DFT results

| crystal | symmetry | system | functional | remark | theoretical VBM–CBM gap [eV] | experiment |
|---|---|---|---|---|---|---|
| NaNbO$_{2}$ | P6$_{3}$/mmc, #194 | start: r²SCAN | GW (G0W0 from r2SCAN) | - | 2.4 | - |
| Bi2Si2O7 | Fd-3m | - | hybrid DFT (HSE06) | - | 3.8 | - |
| ZnInAl$_{3}$As$_{4}$Se | P1, #1 | - | hybrid DFT (HSE06) | - | 1.9 | - |
| NdOF | Pnma, #62 | start: r²SCAN | GW (G0W0 from r2SCAN) | 4f levels left out | 7.4 | - |
| NaVO$_{3}$ | R3c, #161 | - | hybrid DFT (HSE06) | - | 3.5 | NaVO3 (C2/c): band gap 3.1 eV (powder, 295 K, diffuse reflectance) |
| V$_{2}$Mo$_{2}$O$_{11}$ | R$\bar{3}$m, #166 | - | r2SCAN+rVV10 | - | 0.9 | - |
| Ba$_{3}$RuOH$_{6}$ | P4/mbm, #127 | - | hybrid DFT (HSE06) | - | 0.0 | - |
| Ba2VN3 | Cmce | - | G0W0 with spin-orbit coupling | - | 2.6 | - |
| YB3O6 | R3 | - | hybrid DFT (HSE06) | - | 6.8 | - |
| Au$_{3}$NbTe$_{4}$ | P2, #3 | - | r2SCAN+rVV10 | - | 0.0 | - |
| Rb$_{3}$K$_{3}$BaHfNb$_{6}$O$_{21}$ | P1, #1 | - | DD-r2SCANH with spin-orbit coupling | - | 4.4 | - |
| Rb$_{3}$Ba$_{2}$W$_{2}$O$_{8}$(AsO$_{4}$) | P2$_{1}$, #4 | - | r2SCAN0 | - | 6.3 | - |
| AuAsTe | C2/c, #15 | - | hybrid DFT (HSE06) | - | 0.6 | - |
| BaAu$_{6}$O$_{4}$ | Fm$\bar{3}$m, #225 | - | DFT (r2SCAN) | - | 1.7 | - |
| BiScAlTe$_{3}$ | P$\bar{3}$m1, #164 | - | r2SCAN+D4 | - | 0.5 | - |
| BaPdP2O7 | C2/m | - | r2SCAN+rVV10 | - | 1.8 | - |